crystal	space group	case	functional	remark	result	lab value
WAs	P4/nmm	-	r²SCAN-L	-	volume 16 Å3/atom	-
Mo2RhPt	Cmmm	-	DFT-r2SCAN	-	N(E) within ~0.2 eV of E$_F$ 0.677 states/eV per atom; average Fermi velocity 4.926 10⁵ m/s	-
CoCl$_3$	P$\bar{3}$1m	-	AK13	-	median photon energy of the optical transitions 4.053 eV	-
Al$_4$Fe$_2$Mn	R$\bar{3}$m	at 5 gigapascals	PBEsol+DMFT	-	largest long-lived d-shell local moment in the paramagnetic state 2.873 Bohr magnetons; maximum short-time (τ = 0) d-shell moment 3.143 Bohr magnetons	-
ordered Sn$_{0.5}$Ge$_{0.5}$Se	Pmn2$_1$	-	DFT (LDA)	doubtful: it includes the strain energy of another functional's geometry	ΔE relative to the P21/c configuration 1.724 meV per atom	-
TiHfCSi	R3m	-	DFT-PBEsol	-	volume 14 Å3/atom	-
AlPd$_6$Sb	Amm2	-	OFR2	-	N(E) within ~0.4 eV of E$_F$ 0.465 states/eV per atom	-
YKCs$_2$Br$_6$	Fm$\bar{3}$m	-	DFT-HSE06	-	calculated direct band gap 5.465 eV	-
C$_5$H$_5$BrClN	Pca2$_1$	at 1.5 gigapascals	HISS	-	calculated direct band gap 4.517 eV	-
ordered Ag$_2$In$_{0.5}$Ga$_{0.5}$	Cmcm	-0.5% (100) biaxial strain	PET-OMAD-S (machine-learned potential)	-	ΔE vs. the undeformed cell 0.399 meV per atom; half-trace of the in-plane stress tensor (compression negative) -0.743 GPa	-
Ga3AlN3P	R3m	-	DFT-PBEsol	without LO-TO splitting	highest-frequency Γ mode without LO–TO splitting 588 1/cm	-
Ni$_2$Lu Laves phase	Fd$\bar{3}$m	constrained to the PuNi$_2$ lattice	LDA (VWN)	-	net magnetic moment μ 0.0 μ_B/atom	-
Al$_4$CuRh	C2/m	-	MACE-MPA-0 (machine-learned potential)	-	volume 14 Å3/atom	-
WY$_6$O$_{12}$	R$\bar{3}$	+2% uniaxial deformation along [0001], cell otherwise fixed	DFT-r2SCAN	doubtful	electron effective mass 5.90 m_e	-
CuV$_3$N	Pm$\bar{3}$m	constrained to the Co$_3$CuN lattice	WC	-	N(E) within ~0.2 eV of E$_F$ 0.880 states/eV per atom	-
Mg4ZnS5	R3m	-0.75% uniaxial strain along [11-20]	DFT (LDA)	-	electron effective mass 0.23 m_e	-
PbRhSc$_3$Y$_3$Si	P$\bar{6}$	-1.2% (0001) biaxial strain	vdW-DF3-opt2	doubtful: the average over energy may be far from the value at the Fermi level itself, and can even change the other way	N(E) within ~0.2 eV of E$_F$ 1.033 states/eV per atom	-
In$_4$AgTa$_5$	P4/mmm	-	DFT-PBEsol	-	volume 18 Å3/atom	-
Al$_2$V$_3$C$_2$N$_3$	R3m	-2% (10$\bar{1}$0) biaxial strain	MACE-MPA-0 (machine-learned potential)	-	volume 9 Å3/atom	-
WZr$_2$Ge$_6$	C222	-	TM	doubtful: the cell isn't fully relaxed	formation energy -0.5 eV/atom	-
stannite Cu2HgSiTe4	I-42m	at 3 GPa	DFT-r2SCAN	-	volume 27 Å3/atom	-
WAlO4	Cmmm	+1.5% uniaxial strain along [010], other dimensions held	DFT-r2SCAN	-	mean nearest-neighbor separation 1.908 angstrom; smallest first-neighbour distance of aluminum 1.892 angstrom; maximum distance from Al to its first-shell neighbors 1.933 angstrom	-
MoCs$_2$F$_5$	P4/mmm	-	DFT (LDA)	doubtful: it includes the strain energy of another functional's geometry	formation energy -2.9 eV/atom	-
Al$_2$In$_3$P$_3$As$_2$	Cm	-	DFT-r2SCAN	-	crystal density 4.356 g/cc; mean nearest-neighbor separation 2.441 angstrom; unit-cell parameter a 13.61 angstrom; unit cell dimension b 4.102 angstrom; c-axis length 10.07 angstrom; interaxial angle β in the conventional cell 119.6 deg	-
B-type Sc$_2$O$_3$	C2/m	at 6 gigapascals	DFT-r2SCAN	-	volume 11 Å3/atom	Sc2O3 (Ia-3) at ambient pressure: volume = 11.80 Å³/atom (diffraction)
ordered Ga$_{0.8}$Al$_{0.2}$P	I$\bar{4}$m2	-	DFT-r2SCAN	-	volume 20 Å3/atom	-
TaNbVWTe8	Cm	+3% biaxial strain in the (100) plane	DFT-HSE06	-	calculated VBM–CBM gap 0.0 eV	-
Sc5CuSe6S2	R3m	-1% biaxial strain in the (0001) plane	DFT-r2SCAN	-	volume 23 Å3/atom	-
Ta3FePt	Cmme	-	vdW-DF2	-	calculated VBM–CBM gap 0.0 eV	-
Al$_4$S$_4$BrClI$_2$	P1	-	PBEsol+D3(BJ)	-	electron effective mass 0.58 m_e	-
Zn$_2$Cu$_4$SiGeS$_8$	Amm2	-	DFT-PBEsol	-	formation energy -0.5 eV/atom	-
Co$_8$Ti	I4/mmm	-2.4% uniaxial deformation along [001], cell otherwise fixed	PBEsol+DMFT	-	largest long-lived d-shell local moment in the paramagnetic state 0.511 Bohr magnetons; maximum short-time (τ = 0) d-shell moment 1.610 Bohr magnetons; mass enhancement factor 1.810	-